{"formula": "Cr₁₁MnAsP₆", "sg": "Pm, #6", "xc": "DFT (PBE)", "a-axis length [Å]": 8.768, "unit cell dimension b [Å]": 3.445, "length of lattice vector c [Å]": 8.780, "lattice parameter β (conventional cell) [°]": 119.9}
{"formula": "ordered In₀.₇₅Ga₀.₂₅Se", "sg": "P3m1, #156", "xc": "r2SCAN+D3(BJ)", "bulk modulus B_0 [GPa]": 28}
{"formula": "ZrTaCN", "sg": "P3m1, #156", "case": "biaxially strained by -0.5% in the (0001) plane", "xc": "DFT (PBE)", "a-axis length [Å]": 3.126, "length of lattice vector c [Å]": 5.487, "density [g/cm³]": 10.66, "mean NN distance [Å]": 2.238, "shortest Zr–neighbor distance in the first coordination shell [Å]": 2.283, "distance from Zr to its farthest first-shell neighbor [Å]": 2.326}
{"formula": "MgInGaO₄", "sg": "Imma, #74", "xc": "DFT (PBEsol)", "formation enthalpy [eV/atom]": -2.1}
{"formula": "Ga4SnSiO10", "sg": "Amm2", "case": "on the lattice of Al4SnSiO10", "xc": "DFT (PBEsol)", "remark": "without LO-TO splitting", "ω_max(Γ) [cm-1]": 957}
{"formula": "AlN", "xc": "HSE06 hybrid DFT", "computed electronic band gap [eV]": 5.6, "experiment": "band gap 6.2 eV (adamantine, 300 K)"}
{"formula": "TiW", "sg": "Cmmm, #65", "case": "biaxially strained by -1% in the (001) plane", "xc": "EAM (force field)", "mean atomic volume [A^3/atom]": 17}
{"formula": "MgO", "case": "ε_biax = +2.4% in the (111) plane, all other strains zero", "xc": "DFT (PBE)", "mean NN distance [Å]": 2.158, "shortest Mg–neighbor distance in the first coordination shell [Å]": 2.158, "distance from Mg to its farthest first-shell neighbor [Å]": 2.158}
{"formula": "BaFeO₃", "sg": "Pm3̄m, #221", "case": "ferromagnetic", "xc": "BLYP", "magnetic moment [Bohr magnetons per atom]": 0.7, "experiment": "BaFeO3 (cubic perovskite, Pm-3m): saturation moment per atom 0.7 μB (powder, in a saturating field, magnetisation)"}
{"formula": "ordered Ga₀.₅Al₀.₅As₀.₅Sb₀.₅", "sg": "Pmm2, #25", "case": "-1.5% uniaxial strain parallel to [100]", "xc": "DFT (PBEsol)", "distance from Sb to its farthest first-shell neighbor [Å]": 2.631, "average lateral strain [%]": 0.370}
{"formula": "Cs₂MnSe₂", "sg": "Ibam, #72", "case": "lattice fixed to that of Cs₂MnTe₂", "xc": "DFT (PBEsol)", "magnetic moment [Bohr magnetons per atom]": 1.0}
{"formula": "TiAlRu₂", "sg": "P4/mmm, #123", "xc": "r2SCAN meta-GGA", "remark": "doubtful: it includes the strain energy of another functional's geometry", "formation enthalpy [eV/atom]": -0.8}
{"formula": "ScInSiGeO₇", "sg": "P1, #1", "case": "biaxially strained by +1.2% in the (001) plane", "xc": "DFT (PBEsol)", "a-axis length [Å]": 4.887, "unit cell dimension b [Å]": 5.502, "length of lattice vector c [Å]": 5.393, "density [g/cm³]": 4.552, "mean NN distance [Å]": 1.762, "shortest In–neighbor distance in the first coordination shell [Å]": 2.074}
{"formula": "WTe2", "case": "sheet", "xc": "revPBE", "EA [eV]": 3.6}
{"formula": "GeSc₂Se₂Te₂", "sg": "Imm2, #44", "case": "biaxially strained by -2% in the (001) plane", "xc": "DFT-LDA", "a-axis length [Å]": 5.426, "unit cell dimension b [Å]": 5.519, "length of lattice vector c [Å]": 11.07, "density [g/cm³]": 5.768, "mean NN distance [Å]": 2.661, "shortest Te–neighbor distance in the first coordination shell [Å]": 2.719}
{"formula": "Cs₂EuAs₅", "sg": "Cmc2₁, #36", "xc": "PBE+U", "maximum local spin moment [μB]": 6.750}
{"formula": "ordered CuIn₀.₇₅Al₀.₂₅O₂", "sg": "P2/m, #10", "xc": "DFT (PBEsol)", "lowest zone-center optical phonon frequency (negative if imaginary) [cm-1]": 45.78}
{"formula": "SnSSe", "case": "sheet", "xc": "DFT-LDA", "formation enthalpy [eV/atom]": -0.3}
{"formula": "InGaAlN₃", "sg": "Cc, #9", "case": "+1.6% uniaxial strain parallel to [010]", "xc": "DFT (PBE)", "distance from Ga to its farthest first-shell neighbor [Å]": 1.985, "average lateral strain [%]": -0.406}
{"formula": "MoGeSi", "sg": "Pmc2₁, #26", "xc": "PET-OMAD-S (machine-learned potential)", "formation enthalpy [eV/atom]": -0.4}
{"formula": "Co₁₁Pd₃", "sg": "P3m1, #156", "case": "biaxially strained by +1.2% in the (0001) plane", "xc": "MACE-MPA-0 (machine-learned potential)", "E(ε) − E(0) [meV per atom]": 4.230, "mean in-plane stress σ_∥ (positive = tensile) [GPa]": 4.539}
{"formula": "ordered BeZn₀.₅Cd₁.₅S₃", "sg": "P1, #1", "xc": "DFT (PBEsol)", "conduction-band effective mass [m0]": 0.20}
{"formula": "ordered Si₀.₅Ge₀.₅O₂", "sg": "Cmmm, #65", "xc": "PBE0@PBE", "computed minimum direct band gap [eV]": 5.393}
{"formula": "Ti₂Ta₂Ru₅Ni", "sg": "P4mm, #99", "xc": "r2SCAN meta-GGA", "magnetic moment [Bohr magnetons per atom]": 0.1}